{"formula": "Pd5AgAs", "sg": "P4/mmm", "xc": "r2SCAN", "cell volume per atom [A^3/atom]": 16}
{"formula": "chromium antimonate", "sg": "No. 109", "xc": "r2SCAN+U", "cell volume per atom [A^3/atom]": 11}
{"formula": "CaGeSe2", "sg": "No. 6", "xc": "r2SCAN+rVV10", "cell volume per atom [A^3/atom]": 25}
{"formula": "In2Te2S", "sg": "Imm2", "xc": "r2SCAN+rVV10", "cell volume per atom [A^3/atom]": 33}
{"formula": "ZnIn2SnO6", "sg": "No. 146", "xc": "r2SCAN", "cell volume per atom [A^3/atom]": 12}
{"formula": "DyIr2Si2", "sg": "No. 129", "xc": "r2SCAN", "cell volume per atom [A^3/atom]": 17}
{"formula": "Ca2LaGeN", "sg": "P4/mmm", "xc": "r2SCAN", "cell volume per atom [A^3/atom]": 23}
{"formula": "NdPdBi2", "sg": "No. 129", "xc": "r2SCAN+rVV10", "cell volume per atom [A^3/atom]": 26}
{"formula": "Rb2Se3", "sg": "No. 36", "expt.": "volume = 34.02 Å³/atom (diffraction)", "xc": "optB86b-vdW", "cell volume per atom [A^3/atom]": 33}
{"formula": "Zn2InSbO6", "sg": "No. 146", "xc": "HSE06", "cell volume per atom [A^3/atom]": 11}
{"formula": "WC-type vanadium nitride", "expt.": "VN (Fm-3m): volume = 8.79 Å³/atom (diffraction)", "xc": "r2SCAN", "cell volume per atom [A^3/atom]": 8}
{"formula": "Cu3PTe4", "sg": "No. 31", "xc": "r2SCAN+rVV10", "cell volume per atom [A^3/atom]": 25}
{"formula": "Ag2ZnSiTe4", "sg": "I-42m", "xc": "r2SCAN+rVV10", "cell volume per atom [A^3/atom]": 29}
{"formula": "ZrAgZn", "sg": "No. 107", "xc": "r2SCAN", "cell volume per atom [A^3/atom]": 18}
{"formula": "La4Os6O19", "sg": "No. 197", "expt.": "volume = 12.78 Å³/atom (diffraction)", "xc": "r2SCAN", "cell volume per atom [A^3/atom]": 13}
{"formula": "La2MgO4", "sg": "No. 64", "xc": "HSE06", "cell volume per atom [A^3/atom]": 14}
{"formula": "PrMo2Si2C", "sg": "P4/mmm", "expt.": "volume = 16.01 Å³/atom (295 K, diffraction)", "xc": "r2SCAN+rVV10", "cell volume per atom [A^3/atom]": 16}
{"formula": "Hf2NbIn", "sg": "No. 63", "xc": "r2SCAN+rVV10", "cell volume per atom [A^3/atom]": 20}
{"formula": "orthorhombic calcium titanate", "sg": "No. 62", "expt.": "volume = 11.17 Å³/atom (298 K, diffraction)", "xc": "r2SCAN+rVV10", "cell volume per atom [A^3/atom]": 11}
{"formula": "CuAl2S4", "sg": "No. 227", "xc": "r2SCAN+rVV10", "cell volume per atom [A^3/atom]": 17}
{"formula": "Sr2La2MgZr3O12", "sg": "P1", "xc": "r2SCAN", "cell volume per atom [A^3/atom]": 14}
{"formula": "Zn5SeS4", "sg": "No. 82", "xc": "r2SCAN", "cell volume per atom [A^3/atom]": 20}
{"formula": "Rb2HgGeTe4", "sg": "No. 121", "xc": "r2SCAN+rVV10", "cell volume per atom [A^3/atom]": 35}
{"formula": "BiMg2FeO6", "sg": "No. 146", "xc": "r2SCAN", "cell volume per atom [A^3/atom]": 11}
{"formula": "Li8PdO6", "sg": "No. 148", "xc": "r2SCAN", "cell volume per atom [A^3/atom]": 8}
{"formula": "tin selenide", "sg": "No. 107", "expt.": "SnSe (Fm-3m): volume = 27.27 Å³/atom (diffraction)", "xc": "r2SCAN+rVV10", "cell volume per atom [A^3/atom]": 27}
{"formula": "CaTiGeO5", "sg": "C2/c", "xc": "HSE06", "cell volume per atom [A^3/atom]": 12}
{"formula": "La4Si2I3", "sg": "No. 164", "xc": "r2SCAN+rVV10", "cell volume per atom [A^3/atom]": 35}
{"formula": "Cr2Sb2O11", "sg": "No. 155", "xc": "r2SCAN+U", "cell volume per atom [A^3/atom]": 14}
{"formula": "zirconium monobromide", "sg": "No. 166", "expt.": "volume = 24.86 Å³/atom (diffraction)", "xc": "r2SCAN+D4", "cell volume per atom [A^3/atom]": 26}
{"formula": "TlBrF", "sg": "No. 6", "xc": "r2SCAN", "cell volume per atom [A^3/atom]": 26}
{"formula": "InGaAsP", "sg": "No. 160", "xc": "HSE06", "cell volume per atom [A^3/atom]": 24}